Formula, Space group, System, Method, Volume [Å³/atom], expt.
hexagonal Zr2Fe3Ga, P63/mmc, -, DFT (PBEsol), 14.2, -
cubic SrCaAlTaO6, F-43m, -, PET-OMat-S (machine-learned potential), 11.9, -
trigonal Mg3Zn5S7Se, P3m1, +1% (11-20) biaxial strain, PET-OMat-S (machine-learned potential), 22.0, -
tetragonal Y6AlC2Pb, P4/mmm, -1% (001) biaxial strain, DFT-LDA, 21.8, -
B20 CoSi, P213, -4.5% biaxial strain in the (001) plane, GFN1-xTB (tight binding), 11.0, -
monoclinic CoPt7Si8, Pm, -, PET-OMat-S (machine-learned potential), 14.9, -
hexagonal gallium mononitride (GaN), P63/mmc, -, DFT-LDA, 15.0, GaN (P63mc): volume 11.52 Å³/atom (diffraction)
orthorhombic Au3PdCu4Sn4, Amm2, -1.5% axial strain in the [100] direction, DFT (PBE), 18.2, -
orthorhombic ditantalum pentoxide (Ta2O5), Pmmn, at a pressure of 3 GPa, SevenNet-0 (machine-learned potential), 14.0, Ta2O5 (Pmmm) at ambient pressure: volume 12.73 Å³/atom (diffraction)
cubic Ta4Co7Ge6, Im-3m, -, DFT (PBE), 13.6, -
triclinic Sr5Sb3O12, P-1, -1.6% axial strain in the [010] direction, DFT (PBE), 14.7, -
tetragonal PbSn2O3, P4/nmm, -1.5% axial strain in the [001] direction, rev-vdW-DF2, 18.6, -
orthorhombic CaSrTi2O6, Pmm2, -0.5% (001) biaxial strain, r2SCAN meta-GGA, 11.8, -
monoclinic indium(II) selenide, C2/m, +1.5% axial strain in the [010] direction, PBE+D3, 27.1, -
indium(II) telluride-II, -, -, r2SCAN meta-GGA, 30.1, volume 29.22 Å³/atom (diffraction)
trigonal PbZrN2, P3m1, -, PBE+D3(BJ), 19.6, -
monoclinic ordered Zr0.5Ti0.5Se2, P2/c, -, DFT (PBEsol), 23.3, Zr0.5Ti0.5Se2 (P2/m): volume 23.13 Å³/atom (diffraction)
HfZr2S6, P-3m1, -, MACE-MPA-0 (machine-learned potential), 18.4, -
tetragonal MoCo2Al, P4/mmm, -, DFT (PBE), 12.2, -
cubic K2GaBO4, F-43m, -, DFT (PBEsol), 13.5, -
rhombohedral ZnCdGaSc3O8, R3m, -, DFT (PBEsol), 12.0, -
Sb2Te3, R-3m, at 4 GPa, PBE+D3(BJ), 29.2, "Sb2Te3 (R-3m) at ambient pressure: volume 31.97 Å³/atom (302 K, diffraction)"
hexagonal Co2Cu2InGa, P-6m2, -, PET-OMat-S (machine-learned potential), 13.6, -
trigonal lanthanum oxyselenide (La2O2Se), P-3m1, -2% (0001) biaxial strain, PET-OMat-S (machine-learned potential), 20.4, unstrained La2O2Se (P-3m1): volume 20.44 Å³/atom (diffraction)